formula; symmetry; case; functional; remark; result; experiment
Ga6As5N; No. 157; -; DFT (r2SCAN); -; enthalpy of formation -0.4 eV/atom; -
Sc3GaBAl3N8; No. 6; -; DFT (r2SCAN); -; "mass per unit volume 3.678 g cm⁻³; average nearest-neighbor distance ⟨dNN⟩ 1.844 Å; cell length a 5.659 Å; cell length b 3.272 Å; c 9.960 Å; angle between the a and c axes of the conventional cell 90.64 deg"; -
ZrSi3O8; C2; N substituting for O (site 2 of 4), 1 in 16; DFT (PBEsol); -; "cell length b 7.666 Å; c 7.536 Å; mean dopant–neighbour distance over the 2 closest atoms 1.698 Å; lattice volume change on a per-atom basis 1.968 %"; -
TiNiSi4; R-3m; -; MACE-MPA-0 (machine-learned potential); -; enthalpy of formation -0.3 eV/atom; -
ordered Si0.5Sn0.375Ge0.125; No. 42; -; DFT (PBE); -; "mass per unit volume 4.293 g cm⁻³; average nearest-neighbor distance ⟨dNN⟩ 2.509 Å; cell length a 8.312 Å; cell length b 8.425 Å; c 11.96 Å; mean bond length at the Ge site for 4-fold coordination 2.546 Å"; -
HfOs; Pm-3m; (110) surface, 11.4 Å film; PW91; doubtful: it includes the strain energy of another functional's geometry; surface energy per unit area 2.5 J/m2; -
CrCo3O8; No. 166; atomically thin sheet, layer count 2; DFT (LDA); -; net magnetic moment μ 0.2 μ_B/atom; -
Sn2Ge2SeTe3; No. 6; atomically thin sheet, layer count 2; rev-vdW-DF2; -; "average nearest-neighbor distance ⟨dNN⟩ 2.801 Å; height difference Δz between the highest and lowest atoms 20.63 Å; mean interlayer spacing ⟨d⟩ 11.88 Å"; -
In2Ga2Se3Te; No. 156; As incorporated on the Se sublattice (site 1 of 3), 1-in-12 replacement; PBE+D3(BJ); -; substitution energy E_sub 1.4 eV; -
rhombohedral germanium selenide; No. 160; atomically thin sheet, layer count 3; DFT (LDA); doubtful; E_vac − EF 5.2 eV; GeSe (Pnma): work function 5.27 eV (photoemission)
δ-titanium hydride; -; (110) surface plane, 4.6 Å slab; AM05; -; electronic DOS in a window of about ±0.2 eV centered on the Fermi energy 0.562 states/eV per atom; -
Co3Ag; Pm-3m; -; WC; doubtful: it includes the strain energy of another functional's geometry; enthalpy of formation 0.4 eV/atom; -